First-principles data

cubic BaSnO3, at p = 6 GPa; GGA-PBE; a 4.126 angstrom; mass density 7.186 g/cc; nearest-neighbor distance averaged over all atoms 2.234 angstrom; average Sn-site bond length (6 nearest neighbors) 2.063 angstrom [expt.: BaSnO3 (Pm-3m) at ambient pressure: a = 4.117 Å (powder, X-ray diffraction); BaSnO3 (cubic perovskite, Pm-3m) at ambient pressure: density = 7.23 g/cm³ (calculated from measured lattice constant)]
Pt10AuAlP2 in No. 47; GGA-PBE; a 3.910 angstrom; cell length b 7.088 angstrom; c lattice constant 7.901 angstrom; mass density 16.96 g/cc; nearest-neighbor distance averaged over all atoms 2.519 angstrom; shortest bond length from Au to its first coordination sphere 2.866 angstrom
NaMgAs in P4/nmm; GGA-PBEsol; a 4.376 angstrom; c lattice constant 7.128 angstrom; mass density 2.974 g/cc; nearest-neighbor distance averaged over all atoms 2.777 angstrom [expt.: a = 4.417, c = 7.13 Å (diffraction)]
rock-salt MgS in No. 225; GGA-PBE; a 5.230 angstrom; mass density 2.617 g/cc; nearest-neighbor distance averaged over all atoms 2.615 angstrom; shortest bond length from Mg to its first coordination sphere 2.615 angstrom; distance from Mg to its farthest first-shell neighbor 2.615 angstrom [expt.: a = 5.19 Å (NaCl, 298 K), density = 2.68 g/cm³ (cubic, theoretical density)]
CoRu3Si4 in Pm, -1.5% uniaxial strain along [100]; GGA-PBE; a 5.600 angstrom; cell length b 2.977 angstrom; c lattice constant 6.317 angstrom; mass density 7.482 g/cc; nearest-neighbor distance averaged over all atoms 2.390 angstrom; shortest bond length from Co to its first coordination sphere 2.345 angstrom
WSSe in No. 187; PBE+D3(BJ); a 3.213 angstrom; c lattice constant 24.90 angstrom; mass density 8.798 g/cc; nearest-neighbor distance averaged over all atoms 2.462 angstrom; shortest bond length from Se to its first coordination sphere 2.523 angstrom; distance from Se to its farthest first-shell neighbor 2.529 angstrom
Al4PAs2Sb in No. 6, under biaxial strain of -2.25% in the (010) plane; GGA-PBEsol; a 6.506 angstrom; cell length b 4.123 angstrom; c lattice constant 6.870 angstrom; mass density 3.698 g/cc; nearest-neighbor distance averaged over all atoms 2.418 angstrom; shortest bond length from P to its first coordination sphere 2.335 angstrom
Ti3MoSi3Ge in Pmm2; r²SCAN; a 3.536 angstrom; cell length b 4.461 angstrom; c lattice constant 7.498 angstrom; mass density 5.566 g/cc; nearest-neighbor distance averaged over all atoms 2.562 angstrom; shortest bond length from Mo to its first coordination sphere 2.580 angstrom